When YOF (P2$_1$/c, monoclinic) is calculated with PBEsol ΔSCF, scaled to measurement, the predicted lowest Ce³⁺ 4f → 5d excitation energy is 3.57 eV.
When Sr$_2$MgGe$_2$O$_7$ (P-42$_1$m, tetragonal) is calculated with PBEsol ΔSCF, scaled to measurement, the predicted lowest Ce³⁺ 4f → 5d excitation energy is 3.57 eV.